Computed values

Compound; Symmetry; System; experimental value; Method; Remark; Result
B-type Sc2O3; C2/m; Se_O center (site 3 of 5), 1 out of 27; undoped Sc2O3 (bixbyite, Ia-3): band gap 6.3 eV; r2SCAN meta-GGA; -; "calculated max. energy gap near EF 2.978 eV; calculated energy gap between occupied and unoccupied states 2.978 eV"
wolframite-type ScNbO4; P2/c; -; optical gap 4.8 eV (from a fit with excitons, not a Tauc plot, at room temperature, by diffuse reflectance, on a powder); r²SCANh; -; "calculated max. energy gap near EF 4.923 eV; calculated energy gap between occupied and unoccupied states 4.923 eV"
PtAgO2; P2/m; -; -; MN12-SX; -; "calculated max. energy gap near EF 1.803 eV; calculated energy gap between occupied and unoccupied states 1.803 eV"
Rb6Zr3S2F16; P1; middle dopant–dopant configuration; -; r²SCANh; -; "calculated max. energy gap near EF 3.780 eV; calculated energy gap between occupied and unoccupied states 3.780 eV"
KInCl3; R3; Ga substituting for In (site 1 of 2), 1 in 8; -; HSE06 hybrid DFT; -; "calculated max. energy gap near EF 2.869 eV; calculated energy gap between occupied and unoccupied states 2.869 eV"
Ca3Co2O6; R-3c; Pt substituting for Co (site 1 of 2), 1 in 8; Ca3Co2O6 (R-3c): band gap 1.55 eV (film, 100 nm, optical absorption); r2SCAN meta-GGA; -; calculated max. energy gap near EF 0.586 eV
CdHg2Zn3S6; P3m1; In_Zn center (site 1 of 3), 1 out of 12; -; r2SCAN meta-GGA; -; "calculated max. energy gap near EF 0.596 eV; calculated energy gap between occupied and unoccupied states 0.000 eV"
Al2Si2O7; P2_1/c; -; -; HSE06 hybrid DFT; -; "calculated max. energy gap near EF 7.096 eV; calculated energy gap between occupied and unoccupied states 7.096 eV"
1T-TiS2; -; Zr_Ti center, 1 out of 9; undoped TiS2 (P-3m1): band gap 0.2 eV (approximate, degenerate semiconductor); MS0; -; "calculated max. energy gap near EF 0.489 eV; calculated energy gap between occupied and unoccupied states 0.489 eV"
Rb2ScAgF6; R-3; neutral Sc_Ag center, 40 atoms per supercell; -; DD-r²SCANH; doubtful: the moment doesn't fit the electron count, so bands are partly filled on this k-mesh; "calculated max. energy gap near EF 4.411 eV; calculated energy gap between occupied and unoccupied states 0.000 eV; total spin moment ms of the cell 1 μ_B; largest atomic spin magnetic moment 0.844 μ_B"
cubic In2Ge2O7; -; -; In2Ge2O7 (C2/m): band gap 4.43 eV; MS1; -; "calculated max. energy gap near EF 1.888 eV; calculated energy gap between occupied and unoccupied states 1.888 eV"
ordered In0.6Ga0.4P0.4As0.6; Imm2; -; -; HSEsol; -; "calculated max. energy gap near EF 1.025 eV; calculated energy gap between occupied and unoccupied states 1.025 eV"
Al2O3; Pm; neutral O vacancy (site 1 of 9), 30-atom cell; undoped Al2O3 (R-3c): band gap 9.0 eV; DD-r²SCANH; -; "calculated max. energy gap near EF 5.948 eV; calculated energy gap between occupied and unoccupied states 5.948 eV"
pyrochlore In2Si2O7; -; -; -; rev-vdW-DF2; -; "calculated max. energy gap near EF 2.030 eV; calculated energy gap between occupied and unoccupied states 2.030 eV"
ordered CuAlSe0.5Te1.5; C2; -; -; DFT (PBEsol); -; "calculated max. energy gap near EF 0.937 eV; calculated energy gap between occupied and unoccupied states 0.937 eV"
K2PbSn2Se4; C2/m; Sb substituting for Sn, 1 in 12; -; HSE06 hybrid DFT; -; "calculated max. energy gap near EF 0.713 eV; calculated energy gap between occupied and unoccupied states 0.000 eV"
YNbO4; P2/c; Ta_Nb center, 1 out of 4; undoped YNbO4 (C2/c): band gap 4.4 eV (transmittance); PBE0; -; "calculated max. energy gap near EF 5.937 eV; calculated energy gap between occupied and unoccupied states 5.937 eV"
orthorhombic SrSnO3; Pnma; Ba_Sr center, 1 out of 8; undoped SrSnO3 (Pnma): band gap 4.16 eV; BLYP; -; "calculated max. energy gap near EF 1.727 eV; calculated energy gap between occupied and unoccupied states 1.727 eV"
AgNCO; P2_1/m; Re_Ag center, 1 out of 8; -; r2SCAN meta-GGA; -; "calculated max. energy gap near EF 1.416 eV; calculated energy gap between occupied and unoccupied states 1.416 eV"
Mo4S3Se2Te3; Pm; neutral Mo vacancy (next to 4 S and 2 Te), 24-atom cell; -; GW (G₀W₀@r²SCAN); -; "calculated max. energy gap near EF 0.415 eV; calculated energy gap between occupied and unoccupied states 0.415 eV"
ordered In0.875Al0.125P; Fmm2; -; -; HSE06 hybrid DFT; -; "calculated max. energy gap near EF 1.691 eV; calculated energy gap between occupied and unoccupied states 1.691 eV"
NaBC; P-6m2; Ga_B center, 1 out of 12; -; HSE06 hybrid DFT; -; "calculated max. energy gap near EF 0.914 eV; calculated energy gap between occupied and unoccupied states 0.914 eV"
Hf2Se3Te; Pm; -; -; HSE06+D3(BJ); -; "calculated max. energy gap near EF 0.470 eV; calculated energy gap between occupied and unoccupied states 0.470 eV"
K2ScBiTe4; P2/m; I substituting for Te (next to 2 Bi, 3 K and 1 Sc), 1 in 16; -; DFT (PBEsol); -; "calculated max. energy gap near EF 1.528 eV; calculated energy gap between occupied and unoccupied states 0.000 eV"